MgCl2·12H2O (P21/c): theory against experiment

Density: calculated: r2SCAN+rVV10 1.3 g/cm³ | experiment: 1240 kg/m³, or 1.24 g/cm³ (monoclinic)
Volume: calculated: r2SCAN+rVV10 10.21 Å³/atom | experiment: 10.68 Å³/atom (150 K, diffraction)